First-principles data

Task: estimate the r2SCAN result for Ca2Cu2Ga (Immm).
Answer: formation energy per atom -0.30 eV per atom

Task: estimate the r2SCAN+rVV10 result for Ag3SiTe4 (I-42m).
Answer: density ρ 5.97 g/cm³, energy relative to the most stable decomposition products 30 meV per atom, cohesive energy per atom 3.09 eV per atom and D(EF) 0.74 per eV per atom

Task: estimate the vdW-DF-cx result for Ba2CuZn (P63/mmc).
Answer: density ρ 4.77 g/cm³ and D(EF) 0.87 per eV per atom

Q: What does HSE06 give for Al2GeMgN4 (Pc)?
A: The total magnetic moment per atom is 0.00 μB/atom.

Q: What does r2SCAN give for molybdenum borosilicide T2 phase?
A: The density ρ is 8.74 g/cm³, the energy relative to the most stable decomposition products is 3 meV per atom, the cohesive energy per atom is 6.07 eV per atom and the D(EF) is 0.57 per eV per atom.
When Mo5SiB2 (I4/mcm) is measured, the density is 8.81 g/cm³ (T2).

Q: What does r2SCAN+rVV10 give for calcium orthogermanate (Fd-3m)?
A: The formation energy per atom is -2.71 eV per atom.

Task: estimate the r2SCAN result for the (211) surface of Pt6CuSn (Fm-3m).
Answer: surface energy 1.69 J m-2

Q: What does r2SCAN give for CuAgAu2 (P4/mmm)?
A: The V/N is 15.9 Å^3/atom.

Q: What does r2SCAN give for Li2O6TeZr(2-1-13) (R3)?
A: The surface energy is 1.44 J m-2.

Task: estimate the r2SCAN+U result for Mn3Ni2O8 (C2/m).
Answer: shear modulus of elasticity 81 GPa and Young's modulus 207 GPa

Task: estimate the r2SCAN result for FeSb2Sc6(21-30) (P-62m).
Answer: surface energy 1.11 J m-2

Q: What does r2SCAN+rVV10 give for Co2O6Sb(10-12) (P-31m)?
A: The surface energy is 1.70 J m-2.

Task: estimate the the study of a defect (r2SCAN+rVV10, against HSE06's band edges) result for K_i in BeHg4Se5 (I-4).
Answer: defect formation energy for a midgap Fermi level, minimized over the allowed atomic chemical potentials 0.67 eV and midgap interstitial formation energy E_form relative to the elemental phase -1.48 eV

Q: What does r2SCAN+U+rVV10 give for the (101) surface plane of paratellurite (tellurium dioxide)?
A: The ionisation energy is 6.38 eV.

Task: estimate the r2SCAN+rVV10, without spin-orbit coupling, at 300 K result for Cd4Se3Te (Pmm2).
Answer: conduction-band density of states effective mass 0.09 m_e and hole density-of-states effective mass 1.34 m_e

Q: What does r2SCAN give for Al2Cr2FeMn (P4mm)?
A: The density ρ is 5.42 g/cm³, the energy relative to the most stable decomposition products is 91 meV per atom, the cohesive energy per atom is 3.80 eV per atom and the D(EF) is 0.62 per eV per atom.

Task: estimate the PBEsol result for D019 Fe3Ga (P63/mmc).
Answer: largest local moment 2.14 μ_B, saturation magnetization 1.60 T, absolute spin polarisation at the Fermi level 10 % and lowest energy among non-FM spin configurations, referenced to FM 57 meV per magnetic atom
Measurements on Fe3Ga (Fm-3m) find an ordered moment of 1.7 μB (for Fe).

Q: What does r2SCAN give for Ga4LaSr(10-13) (P6/mmm)?
A: The surface energy is 1.01 J m-2.

Task: estimate the r2SCAN+rVV10 result for Cu2Se3SiTeZn(010) (Cm).
Answer: surface energy 0.65 J m-2

Q: What does HSE06 give for GaIn3Sb4 (I-42m)?
A: The theoretical Eg^dir is 0.43 eV.

Task: estimate the the study of doping limits (r2SCAN, against HSE06's band edges) result for AgCu2S4Sb (I-42m).
Answer: n-type doping limit (E_CBM − EF) 0.03 eV, EF − EV at the p-type doping limit -0.73 eV and minimum of the electron and hole doping limits -0.73 eV

Q: What does r2SCAN give for Ba2NiO6Re (Fm-3m)?
A: The V/N is 13.0 Å^3/atom.

Task: estimate the HSE06 result for AlCl8Ta (Cmcm).
Answer: theoretical VBM–CBM gap 3.89 eV

Q: What does r2SCAN give for Al4CuPt(101) (P4/mmm)?
A: The surface energy is 1.38 J m-2.